DFT results

r2SCAN gives tetragonal Au2ZnGeTe4 (I-4, #82) a volume of 30 Å³ per atom. PBEsol predicts that cubic NiAuTe (F-43m, #216) has a volume of 18 Å³ per atom. PBEsol predicts that tetragonal VTl2F4 (I4/mmm, #139) has a volume of 17 Å³ per atom. PET-OMat-S (machine-learned potential) gives hexagonal Al2InP3 (P6_322, #182) a volume of 18 Å³ per atom. PET-OMat-S+D3(BJ) (machine-learned potential) predicts that monoclinic Li2Al2S3Se (C2, #5) has a volume of 20 Å³ per atom. HSE06 gives monoclinic ScAg3As2O8 (C2/m, #12) a volume of 14 Å³ per atom. r2SCAN gives LaNb2Ir2 (Fmmm) a volume of 21 Å³ per atom. SevenNet-0 (machine-learned potential) gives hcp Pt (P6_3/mmc, #194) a volume of 16 Å³ per atom. In the lab, Pt (Fm-3m) shows a volume of 15.08 Å³/atom (diffraction). TM gives orthorhombic Al2Ga2PAsSb2 (Amm2, #38) (remark: doubtful: the cell isn't fully relaxed) a volume of 25 Å³ per atom. PBEsol predicts that monoclinic TaTiGeSi3 (C2, #5) has a volume of 14 Å³ per atom. PET-OMat-S+D3(BJ) (machine-learned potential) predicts that monoclinic MgB2Se2S2 (Cm, #8) has a volume of 18 Å³ per atom. PET-OMat-S (machine-learned potential) predicts that trigonal In4Ga2N5As (P3m1, #156) has a volume of 16 Å³ per atom. HSE06 predicts that Li2GeO3 (P212121) has a volume of 11 Å³ per atom. As measured, Li2GeO3 (Cmc21) has a volume of 10.66 Å³/atom (diffraction). PBEsol predicts that φ-AgIn2 (I4/mcm, #140) has a volume of 22 Å³ per atom. In experiments on it, the volume is 22.17 Å³/atom (diffraction). PET-OMat-S (machine-learned potential) predicts that monoclinic Nb2VAl3 (C2/m, #12) has a volume of 16 Å³ per atom. LDA gives YPdP (P63/mmc) a volume of 18 Å³ per atom. r2SCAN predicts that rhombohedral SrIn2SnO6 (R3, #146) has a volume of 14 Å³ per atom. r2SCAN predicts that tetragonal ZnHgSn2As4 (I-4, #82) has a volume of 27 Å³ per atom. LAK predicts that CaSnO2S (P4mm) has a volume of 17 Å³ per atom. PBEsol gives SiN (Pnnm) a volume of 13 Å³ per atom. PBEsol predicts that hexagonal Ru5Ni (P-6m2, #187) has a volume of 13 Å³ per atom. optB88-vdW predicts that rhombohedral HfTiNS (R3m, #160) has a volume of 13 Å³ per atom. SevenNet-0 (machine-learned potential) gives Sn2Ge3Si3 (R3m) a volume of 25 Å³ per atom. LDA gives rhombohedral Ba2CoGa (R3m, #160) a volume of 32 Å³ per atom.